With GGA-PBE, we obtain for Ge₃Pb (No. 115) an elastic constant C33 of 68.28 GPa, an elastic constant C44 of 31.82 GPa, a Poisson's ratio (Hill average) of 0.262, a longitudinal speed of sound in a polycrystal of 3.535 km/s, a transverse speed of sound in a polycrystal of 2.007 km/s and an elastic Debye temperature of 217.6 K.

With PET-OMAD-S (machine-learned potential), we obtain for Li6SiWSe8 (P-42m) an elastic constant C44 of 0.74 GPa.

With GGA-PBEsol, we obtain for Al₂As₃Ga (No. 156) (under biaxial strain of +2% in the (112̄0) plane, other dimensions fixed) a calculated smallest direct gap of 0.717 eV.

With GGA-PBEsol, we obtain for MnP-type nickel monosilicide (No. 62) (under biaxial strain of +1.6% in the (001) plane, other dimensions fixed) a density of states within about 0.2 eV of the Fermi level of 0.266 states/eV per atom and a mean in-plane stress, positive in tension of 6.571 GPa.

With AM05, we obtain for AlN₃Sc₂ (No. 12) (remark: doubtful: it includes the strain energy of another functional's geometry) an energy of formation of -1.63 eV/atom.

With LDA, we obtain for GeGa4Te7 (P-3m1) (-2% uniaxial strain along [1-100]) (remark: doubtful) a density of states within about 0.4 eV of the Fermi level of 0.462 states/eV per atom.

Calculations on CrGa₆LaSm (No. 216) with GGA-PBE yield a volume of 20.1 Å³/atom.

With r²SCAN, we obtain for N₂NbTa (No. 156) a lattice constant a of 3.157 Å, a lattice constant c of 6.045 Å, a density of 9.604 g/cm³ and a mean distance to the nearest neighbour of 1.972 Å.

Calculations on AlAsGaP (No. 25) (ε_biax = -2.4% in the (010) plane) with r2SCAN+rVV10 yield a mean electron mass of 0.34 m_e.

Calculations on Al₂BN₃ (No. 156) (at a pressure of 4 GPa) with mBJ yield a hole mass (harmonic mean over directions) of 0.899 m_e.

With LDA, we obtain for antifluorite magnesium stannide a volume of 25.1 Å³/atom. Experiment gives it a volume of 25.80 Å³/atom (diffraction).

With GGA-PBEsol, we obtain for rutile SnO2 (P42/mnm) (+2% biaxial strain in the (001) plane) a volume of 12.4 Å³/atom. When unstrained SnO2 (P42/mnm) is measured, the volume is 11.91 Å³/atom (diffraction).

With rev-vdW-DF2, we obtain for Bi₂GeSb₂Te₇ (No. 164) a volume of 32.7 Å³/atom.

With r²SCAN, we obtain for La₃NY (No. 221) a density of states within about 0.2 eV of the Fermi level of 0.909 states/eV per atom.

With GGA-PBEsol, we obtain for Co2ReGa (Fm-3m) an energy of formation of 0.07 eV/atom.

With GGA-PBE, we obtain for Bi₃Ga₂In (No. 156) (at a pressure of 1.5 GPa) a density of states within about 0.2 eV of the Fermi level of 0.115 states/eV per atom.

Calculations on AsPN2F4 (Cm) with PET-MAD-S 1.6+D3(BJ) (machine-learned potential) yield an energy of formation of -1.52 eV/atom.

Calculations on a 2D form of CdCl₄Mg (in-plane strain: +1.6%, biaxial) with PET-MAD-S 1.6+D3(BJ) (machine-learned potential) yield an energy relative to the unstrained cell of 2.925 meV/atom and a mean in-plane stress, positive in tension of 0.701 N/m.

Calculations on Si₇Ta₆W (No. 12) with LDA yield a density of states within about 0.4 eV of the Fermi level of 0.369 states/eV per atom.

Calculations on GePtRuSi (No. 26) with GGA-PBEsol yield a density of 11.30 g/cm³, a mean distance to the nearest neighbour of 2.430 Å, a lattice constant a of 3.186 Å, a lattice constant b of 6.427 Å, a lattice constant c of 5.699 Å and a mean distance from the Ru site to its 10 nearest neighbours of 2.657 Å.

With GGA-PBE, we obtain for O₆Si₂Ti (No. 21) (ε_biax = -1.5% in the (001) plane) a hole mass (harmonic mean over directions) of 1.945 m_e.

With GGA-PBEsol, we obtain for VW (Cmmm) (+2% biaxial strain in the (001) plane) a volume of 14.7 Å³/atom.

With HSE06@PBE, we obtain for Ba2CaWO6 (I4/m) a calculated band gap of 4.75 eV. As measured, it has a band gap of 3.6 eV (powder, diffuse reflectance).

With GGA-PBEsol, we obtain for GaN₂Y (No. 156) (ε_biax = -2.4% in the (0001) plane) a static permittivity of 13.4.